W substituting for Ta in TiTaC2 [R-3m] (1 in 8) was studied in DFT-PBEsol, where its length of lattice vector a equals 3.090 Å, its c lattice constant equals 30.18 Å, its mean dopant-site bond length (CN = 6) equals 2.181 Å and its relative variation of the volume per atom equals -0.506 %.

Within DFT-PBEsol, cadmium metastannate [Pnma] is found to have a length of lattice vector a of 5.587 Å, a b-axis lattice constant of 7.903 Å, a c lattice constant of 5.469 Å, a mass density of 7.677 g/cm³, a mean distance to the closest neighbouring atom of 2.102 Å and a minimum interatomic distance of 2.057 Å. Experiment gives it a = 5.575, b = 7.871, c = 5.459 Å (powder, on the paper's own axes) and a density of 7.615 g/cm³ (perovskite type, X-ray cell volume).

Within DFT-PBEsol, an As_S center (7-fold site) in dicesium trisulfide [Cmc21] (with 8.33% arsenic) is found to have a length of lattice vector a of 7.628 Å, a b-axis lattice constant of 11.09 Å, a c lattice constant of 8.000 Å, an average distance from the dopant site to its nearest neighbor of 2.187 Å and a relative variation of the volume per atom of 2.651 %.

delta-molybdenum mononitride [P63mc] was studied in DFT-PBE, where its length of lattice vector a equals 5.750 Å and its c lattice constant equals 5.666 Å. In the lab, it shows a = 5.725, c = 5.608 Å (hexagonal, superstructure cell with doubled axes).

Within DFT (LDA), Si2GeSn [Pmma] is found to have a length of lattice vector a of 4.000 Å, a b-axis lattice constant of 4.050 Å and a c lattice constant of 11.50 Å.

Within DFT-r2SCAN, a Mg_Cd center in wurtzite cadmium monosulfide (1 out of 18) is found to have a length of lattice vector a of 4.156 Å, a c lattice constant of 6.751 Å, a mean dopant-site bond length (CN = 4) of 2.462 Å and a relative variation of the volume per atom of -0.625 %.

Within PBE+D3(BJ), ordered Hf0.75Zr0.25Se1.5Te0.5 [Pm] is found to have a length of lattice vector a of 6.503 Å, a b-axis lattice constant of 3.757 Å and a c lattice constant of 12.55 Å.

A Sb_Sn center in VSnS4 [P2/m] (1 out of 4) was studied in PBE+D3(BJ) (remark: not the ground state), where its length of lattice vector a equals 5.435 Å, its b-axis lattice constant equals 3.442 Å, its c lattice constant equals 6.274 Å, its mean dopant-site bond length (CN = 6) equals 2.566 Å and its relative variation of the volume per atom equals 0.381 %.

A Ga_Sc center in rock-salt scandium(III) nitride [Fm-3m] (1 out of 16) was studied in DFT-PBE, where its length of lattice vector a equals 4.507 Å, its mean dopant-site bond length (CN = 6) equals 2.246 Å and its relative variation of the volume per atom equals -0.722 %.

Within DFT-PBEsol, Pt2Si3 [P63/mmc] is found to have a length of lattice vector a of 3.904 Å, a c lattice constant of 11.97 Å, a mass density of 9.970 g/cm³, a mean distance to the closest neighbouring atom of 2.455 Å and a minimum interatomic distance of 2.412 Å. Measurements on Pt2Si3 (P63/mmc) find a = 3.841, c = 11.924 Å (film, X-ray diffraction).

Within PBE+D3(BJ), NbWS4 [Cm] is found to have a length of lattice vector a of 11.92 Å, a b-axis lattice constant of 3.230 Å, a c lattice constant of 5.609 Å, a mass density of 6.309 g/cm³, a mean distance to the closest neighbouring atom of 2.417 Å and a β (conventional cell) of 99.15 degrees.

Zr substituting for Ta (site 2 of 2) in Ta3Nb3Sn2 [Pmm2] (16.7% Zr) was studied in DFT-PBEsol, where its length of lattice vector a equals 5.234 Å, its b-axis lattice constant equals 5.332 Å, its c lattice constant equals 5.290 Å, its mean dopant-site bond length (CN = 14) equals 3.086 Å and its relative variation of the volume per atom equals 1.479 %.

Within DFT-r2SCAN, YTi2Ga4 [I4/mmm] is found to have a length of lattice vector a of 6.711 Å and a c lattice constant of 5.462 Å. As measured, it has a = 6.712, c = 5.484 Å (diffraction).

Within DFT-PBEsol, a Sn_In center in InScZnO4 [R3m] (1 out of 4) is found to have a length of lattice vector a of 3.403 Å, a c lattice constant of 26.51 Å, a mean dopant-site bond length (CN = 6) of 2.158 Å and a relative variation of the volume per atom of 0.966 %.

An In_Pd center in PdNi [R-3m] (with 6.25% indium) was studied in DFT-PBEsol, where its length of lattice vector a equals 2.660 Å, its c lattice constant equals 12.56 Å, its mean dopant-site bond length (CN = 12) equals 2.659 Å and its relative variation of the volume per atom equals 1.055 %.

Within DFT-PBEsol, Al2SiO5 [Cmcm] is found to have a length of lattice vector a of 3.550 Å, a b-axis lattice constant of 9.214 Å, a c lattice constant of 9.099 Å, a mass density of 3.616 g/cm³, a mean distance to the closest neighbouring atom of 1.783 Å and a minimum interatomic distance of 1.696 Å. As measured, Al2SiO5 (andalusite, Pnnm) has a density of 3.15 g/cm³ (printed as specific gravity).

Within rev-vdW-DF2, ordered Sn0.25Ge0.75Se [Pm] is found to have a length of lattice vector a of 4.416 Å, a b-axis lattice constant of 3.963 Å and a c lattice constant of 11.21 Å.

S substituting for P in WP [P-6m2] (12.5% S) was studied in DFT-PBEsol, where its length of lattice vector a equals 3.214 Å, its c lattice constant equals 3.192 Å, its mean dopant-site bond length (CN = 6) equals 2.448 Å and its relative variation of the volume per atom equals -0.104 %.

Within DFT-PBEsol, a Bi_Sn center in MgAg2SnS4 [I-4] (1 out of 4) is found to have a length of lattice vector a of 5.758 Å, a c lattice constant of 11.34 Å, a mean dopant-site bond length (CN = 4) of 2.606 Å and a relative variation of the volume per atom of 1.299 %.

Within DFT-PBEsol, a Ta_Ti center in ordered TiSi0.5Ge0.5O4 [Immm] (1 out of 6) is found to have a length of lattice vector a of 5.704 Å, a b-axis lattice constant of 6.360 Å, a c lattice constant of 6.364 Å, a mean dopant-site bond length (CN = 6) of 1.968 Å and a relative variation of the volume per atom of 1.289 %.

Within PBE+D3(BJ), an As_S center (next to 3 Ti) in TiSnS4 [P-3m1] (-1.2% (0001) epitaxial strain, dopant fraction 1/16) is found to have a length of lattice vector a of 3.488 Å, a c lattice constant of 11.22 Å, a mean dopant-site bond length (CN = 3) of 2.579 Å and a relative variation of the volume per atom of -1.891 %.

Within DFT-PBE, a Si_Al center in Hf4AlN3 [P63/mmc] (with 16.7% silicon) is found to have a length of lattice vector a of 3.205 Å, a c lattice constant of 24.68 Å, a mean dopant-site bond length (CN = 12) of 3.039 Å and a relative variation of the volume per atom of -0.584 %.

Within DFT-r2SCAN, a Pd_Pt center in rubidium tetrachloroplatinate(II) [P4/mmm] (1 out of 4) is found to have a length of lattice vector a of 7.201 Å, a c lattice constant of 4.378 Å, a mean dopant-site bond length (CN = 4) of 2.321 Å and a relative variation of the volume per atom of 0.140 %.

MgCd3Te4 [P3m1] was studied in DFT-PBE, where its length of lattice vector a equals 4.647 Å and its c lattice constant equals 15.20 Å.